Computed values

formula & space group & system & functional & remark & result & expt. \\
\hline
Zn$_{2}$AuPtSr$_{2}$Si$_{4}$ & No. 21 & - & hybrid DFT (HSE06) & - & mean atomic volume 18.8 Å³/atom & - \\
SnIn$_{2}$Au$_{2}$Sb & No. 160 & - & rev-vdW-DF2 & - & electronic DOS in a window of about ±0.2 eV centered on the Fermi energy 0.371 states/eV per atom & - \\
AlHf$_{4}$B$_{2}$Te & No. 187 & - & DFT (r2SCAN) & - & theoretical density 10.10 g/cm3; ⟨d$_{NN}$⟩ 2.525 Å; lattice parameter a 3.497 Å; c 13.82 Å; mean distance between the boron site and the 6 closest atoms 2.378 Å & - \\
Cu$_{5}$Ag & No. 123 & at 10 GPa & hybrid DFT (HSE06) & - & electronic DOS in a window of about ±0.2 eV centered on the Fermi energy 0.222 states/eV per atom & - \\
AgGaY$_{2}$ & No. 225 & - & DFT (PBEsol) & - & mean atomic volume 22.7 Å³/atom & - \\
ordered Sc$_{0.5}$Al$_{0.5}$N & No. 156 & at 10 GPa & DFT (r2SCAN) & - & mean atomic volume 11.2 Å³/atom & - \\
Sb$_{2}$S$_{2}$Se & No. 166 & - & PET-OMat-S+D3(BJ) (machine-learned potential) & - & mean atomic volume 24.8 Å³/atom & - \\
GaNb$_{4}$GeC$_{2}$ & No. 187 & - & SG4 & - & electronic DOS in a window of about ±0.2 eV centered on the Fermi energy 0.397 states/eV per atom & - \\
YOF (yttrium oxide fluoride) & No. 129 & - & CAM-B3LYP & - & calculated band gap 7.66 eV & YOF (R-3m): band gap 7.2 eV (powder) \\
Mn$_{3}$Cd$_{2}$SSe$_{4}$ & No. 160 & lattice fixed to that of Cd$_{2}$Zn$_{3}$SSe$_{4}$ & DFT (r2SCAN) & - & maximum spin magnetic moment on a single atom 4.470 Bohr magnetons & - \\
NbScS$_{4}$ & No. 13 & - & DFT (r2SCAN) & - & hole effective mass (harmonic mean over directions) 0.327 m_0 & - \\
Ta$_{2}$O$_{5}$ (tantalum(V) oxide) & No. 59 & - & DFT (PBEsol) & - & lowest Γ-point phonon frequency excluding acoustic modes (imaginary reported as negative) 23.20 cm-1; Tr(κ$_{L}$)/3 at 300 K 11.95 W/(m·K); average lattice thermal conductivity of the isotopically pure crystal at 300 K 11.96 W/(m·K) & Ta2O5 (phase not stated): thermal conductivity 0.12 W/(m K) (cross-plane, 0.5-2.0 um sputtered film on silicon) \\
orthorhombic gadolinium scandium oxide & - & -3% [001] uniaxial strain & hybrid DFT (HSE06) & - & mean atomic volume 12.4 Å³/atom & unstrained GdScO3 (Pnma): volume 12.47 Å³/atom (diffraction) \\
inverse Heusler CoFe$_{2}$Si & No. 216 & under biaxial strain of +0.75% in the (001) plane & DFT (PBEsol) & - & mean atomic volume 10.6 Å³/atom & - \\
rock salt strontium monoxide & No. 225 & (110) in-plane biaxial strain of +2.4%, no out-of-plane cell relaxation & DFT (PBEsol) & - & calculated minimum vertical band gap 3.268 eV & unstrained SrO (NaCl type, Fm-3m): smallest direct gap 5.79 eV (single crystal, 2 K, direct gap at X point) \\
Mg$_{2}$Pb$_{4}$S$_{3}$Se$_{3}$ & No. 12 & - & DD-r2SCANH & - & calculated band gap 1.32 eV & - \\
Mg3Cu2In & P4/mmm & - & PBEsol+SOC & - & calculated band gap 0.00 eV & - \\
BiInTe$_{2}$ & No. 160 & - & RPA@r2SCAN & - & formation enthalpy -0.23 eV/atom & - \\
ZnMg$_{5}$S$_{2}$Te$_{4}$ & No. 156 & under biaxial strain of +1.2% in the (0001) plane & hybrid DFT (HSE06) & - & calculated minimum vertical band gap 2.540 eV; E$_{strain}$ 2.088 meV/atom; average of the two in-plane principal stresses (tension taken as positive) 0.947 GPa & - \\
Pt3Si & Pm-3m & - & hybrid DFT (HSE06) & - & lowest Γ-point phonon frequency excluding acoustic modes (imaginary reported as negative) -123.4 cm-1 & - \\
CuMgBa$_{2}$ & No. 160 & - & hybrid DFT (HSE06) & - & lowest Γ-point phonon frequency excluding acoustic modes (imaginary reported as negative) 40.70 cm-1 & - \\
SiPtO$_{4}$ & No. 109 & - & SevenNet-l3i5 (machine-learned potential) & - & formation enthalpy -1.46 eV/atom & - \\
Al$_{3}$InSb$_{2}$P$_{2}$ & No. 156 & +1.5% [1$\bar{1}$00] uniaxial strain & hybrid DFT (HSE06) & without LO-TO splitting & highest phonon wavenumber at q = 0 (without LO–TO splitting) 440 cm-1 & - \\
AlGaAsSb & R3m & - & DFT (LDA) & doubtful: it includes the strain energy of another functional's geometry & formation enthalpy -0.21 eV/atom & - \\
Zr2V2SnGe & Imma & - & optPBE-vdW & - & formation enthalpy -0.43 eV/atom & - \\
ZnPtTiMg & No. 216 & - & hybrid DFT (HSE06) & - & mean atomic volume 15.5 Å³/atom & - \\
Al$_{3}$P$_{2}$As & No. 31 & - & SCAN & - & calculated minimum vertical band gap 1.618 eV & - \\
YAlO2S & P4mm & - & hybrid DFT (HSE06) & - & mean atomic volume 14.5 Å³/atom & - \\
TiAl$_{2}$MgO$_{6}$ & No. 146 & -1.2% [0001] uniaxial strain & hybrid DFT (HSE06) & - & mean transverse normal strain 0.234 % & - \\
Zn$_{3}$STe$_{2}$ & No. 21 & - & r2SCAN0+SOC & - & calculated minimum vertical band gap 2.038 eV & - \\
Al$_{2}$In$_{3}$P$_{4}$As & No. 160 & - & DFT (PBEsol) & - & mean atomic volume 23.8 Å³/atom & - \\
NbPt2Ge3 & Pm & - & PET-OMat-S (machine-learned potential) & - & bulk modulus B$_{0}$ 112 GPa & - \\